Computed values

RPBE+D3 predicts that GaIn₂As₂Sb (P3m1, no. 156) has a DOS near E_F (about ±0.4 eV) of 0.084 states/eV per atom.

r²SCAN gives Ni₃MgK₄F₁₂ (Im-3m, no. 229) (remark: not the ground state) a harmonic mean of the directional hole effective masses of 1.217 m_e, a maximum local spin moment of 1.790 Bohr magnetons and an energy of mixing ΔE_mix (reference states: KNiF₃ and KMgF₃, both in space group Pm-3m) of -2.673 meV atom⁻¹.

GGA-PBE predicts that BiGaZr₂ (Amm2, no. 38) has a calculated bandgap energy of 0.00 eV.

PET-MAD-S 1.6 (machine-learned potential) predicts that Hf3Nb5C8 (Amm2) has a VRH shear modulus G of 182.1 GPa, a Young's modulus (Voigt–Reuss–Hill average) of 444.1 GPa, a Γ-point frequency of the computational cell's topmost phonon branch of 659.2 cm^-1, an isotropic Poisson ratio (VRH) of 0.220, a longitudinal wave speed c_L in a polycrystal of 7.193 km/s and a polycrystalline shear wave velocity of 4.312 km/s.

As measured, Bi (R-3m) has a volume of 35.38 Å³/atom (diffraction). GGA-PBE predicts that rhombohedral Bi (R-3m) has a cell volume per atom of 36.7 Å³ per atom.

rev-vdW-DF2 gives a neutral molybdenum-on-selenium antisite (Mo_Se) (next to 3 Mo) in MoTiS₃Se (P3m1, no. 156) (36-site supercell) a DOS near E_F (about ±0.4 eV) of 0.471 states/eV per atom.

PET-OMat-S (machine-learned potential) predicts that a neutral gallium-on-copper antisite (Ga_Cu) in 2H-copper gallium oxide (P6₃/mmc, no. 194) (32-site supercell, all Δμ = 0 relative to the elemental phases) has a defect formation energy of 0.26 eV.

When SbNi (P63/mmc) is measured, the volume is 17.28 Å³/atom (diffraction). GGA-PBEsol predicts that breithauptite (SbNi) (P63/mmc) has a cell volume per atom of 16.8 Å³ per atom.